DFT results

At the DFT-PBEsol level, MgScGaO$_4$ (Imma, No. 74) shows a density ρ of 4.308 g cm⁻³, an average nearest-neighbour interatomic distance of 2.007 Å, a lattice parameter along the a axis of 5.996 Å, a unit cell dimension b of 6.124 Å, a c-axis lattice parameter of 8.525 Å and a mean distance d$_{avg}$ of the 6 nearest atoms from the Sc site of 2.092 Å.

According to DFT (r2SCAN), Ta$_5$Hf$_3$C$_8$ (R$\bar{3}$m, No. 166) has a theoretical E$_g$ of 0.00 eV.

According to DFT-PBEsol, TiSn$_3$S$_8$ (R$\bar{3}$m, No. 166) (biaxially strained by +0.75% in the (0001) plane) has a volume per atom of 22.5 Å^3/atom.

According to MACE-MPA-0 (machine-learned potential), In4GaAs5 (R3m) has a wavenumber of the lowest-lying optical phonon at the Brillouin zone centre (negative if imaginary) of 31.09 cm^-1.

According to revPBE, ordered CsGeCl$_{1.5}$Br$_{1.5}$ (Cm, No. 8) has a theoretical E$_g$ of 0.27 eV.

According to MACE-MPA-0 (machine-learned potential), a 2D sheet of Hf$_2$VSe$_6$ (biaxial strain ε$_∥$ = +2.4%) has a strain energy E$_s$ of 8.579 meV per atom and an average in-plane stress σ$_{2D}$ (+ tensile, − compressive) of 1.397 N/m.

According to PET-MAD-S 1.6 (machine-learned potential), Ba$_3$Mg$_2$Zr$_3$Sb$_{10}$ (Amm2, No. 38) has a volume per atom of 28.1 Å^3/atom.

At the WC level, GaN shows a volume per atom of 11.8 Å^3/atom. Experiment gives GaN (P63mc) a volume of 11.52 Å³/atom (diffraction).

According to PW91, ordered Hf$_{0.25}$Zr$_{0.25}$Ti$_{0.5}$Si (Pmmm, No. 47) has a mean density of states in a window of roughly ±0.2 eV centred on E$_F$ of 0.523 states/eV per atom.

At the PET-OMat-S (machine-learned potential) level, ordered NiGe$_{0.125}$Si$_{0.875}$ (Pm, No. 6) (under uniaxial strain of +2.4% in the [001] direction) shows a volume per atom of 12.4 Å^3/atom.

According to GFN1-xTB (tight binding), ordered Sn$_{0.125}$Ge$_{0.875}$ (I$\bar{4}$2m, No. 121) has a volume per atom of 25.1 Å^3/atom.

According to DFT-PBE, ordered Hf$_{0.6}$Ti$_{0.4}$N (R$\bar{3}$m, No. 166) (biaxially strained by -0.8% in the (0001) plane) has a theoretical E$_g$ of 0.00 eV.

At the DFT (r2SCAN) level, BiMn$_2$ScO$_6$ (R3, No. 146) shows a maximum atom-resolved spin moment of 4.102 Bohr magnetons.

At the PBE+D3(BJ) level, ordered W$_{0.75}$Mo$_{0.25}$SeTe (Pmm2, No. 25) (biaxially strained by +1.5% in the (010) plane) (remark: doubtful) shows a m$_e$* of 0.48 m0.

At the DFT-PBEsol level, ordered In$_{0.125}$Al$_{0.875}$N (P3m1, No. 156) (biaxially strained by -1% in the (10$\bar{1}$0) plane) shows a m$_e$* of 0.48 m0.

According to WC, ordered Hf$_{0.5}$Zr$_{0.5}$Mo$_2$ (F$\bar{4}$3m, No. 216) (external pressure of 15 GPa) has a mean density of states in a window of roughly ±0.2 eV centred on E$_F$ of 0.526 states/eV per atom.